Computed values

## Ca2Ag2Al [#71]
r2SCAN results
volume per atom: 24 Å³/atom

## CdZn4S5 [I-4]
r2SCAN+rVV10 results
volume per atom: 20 Å³/atom

## Zr2MoIn [#123]
r2SCAN results
volume per atom: 20 Å³/atom

## NiIrSi [#62]
r2SCAN results
volume per atom: 12 Å³/atom

## NaBa3VO6 [#167]
r2SCAN results
volume per atom: 16 Å³/atom

## BaNiIr2 [R3m]
r2SCAN results
volume per atom: 23 Å³/atom

## Hg2Al(BC4N4)3(CN)4 [#156]
HSE06+D3 results
volume per atom: 18 Å³/atom

## Zr5CuBi3 [P63/mcm]
r2SCAN results
volume per atom: 22 Å³/atom
lab value: volume = 22.81 Å³/atom (293 K, diffraction)

## Y2MoTe3O12 [#62]
r2SCAN+rVV10 results
volume per atom: 14 Å³/atom
lab value: volume = 13.95 Å³/atom (298 K, diffraction)

## Th2Pd2Bi [#127]
r2SCAN results
volume per atom: 25 Å³/atom

## TaPt [#123]
r2SCAN results
volume per atom: 16 Å³/atom

## Gd2Al3Si4 [#64]
r2SCAN results
volume per atom: 18 Å³/atom

## Ga15Sn8TaO32 [#1]
r2SCAN results
volume per atom: 15 Å³/atom

## Au2TeS [Cm]
r2SCAN results
volume per atom: 26 Å³/atom

## LuTiO3Br [C2/m]
r2SCAN results
volume per atom: 15 Å³/atom

## Cu2ZnSnTe3Se [#8]
HSE06 results
volume per atom: 28 Å³/atom